formula, symmetry, case, method, remark, magnetic moment [μB/atom], expt.
BaEuIrZn6, P3m1, -, BEEF-vdW, -, 0.78, -
GaHf3MnSb2Zr2, Amm2, spins ferromagnetic, r2SCAN meta-GGA, -, 0.38, -
ordered MnSi0.5Ge0.5, P21, +0.8% biaxial strain in the (001) plane, r2SCAN meta-GGA, -, 1.08, "unstrained MnSi0.5Ge0.5 (alloy, B20 cubic chiral, P213): saturation moment per atom 0.5 μB (high-field magnetization)"
Fe4Ir, I4/m, -2.4% biaxial strain in the (100) plane, r2SCAN meta-GGA, -, 2.31, -
ErAgTe2, P-421m, at 2 GPa, HSE06 hybrid DFT, -, 0.75, -
Nb2Se8VW, Cmmm, -, DFT (PBEsol), -, 0.06, -
NNiOSc, Pmmm, -, r2SCAN meta-GGA, -, 0.00, -
FeHfHg4, F-43m, -, BLYP, -, 0.32, -
Ge4PdRu7, P-3m1, -, HISS, -, 0.23, -
Al3Fe2Mn, P4/mmm, -, DFT (PBEsol), -, 0.53, -
I3Np, P63/m, -, HSE06 hybrid DFT, not the ground state, 1.00, -
Ge3Pu, P4/mmm, -, r2SCAN meta-GGA, -, 0.00, -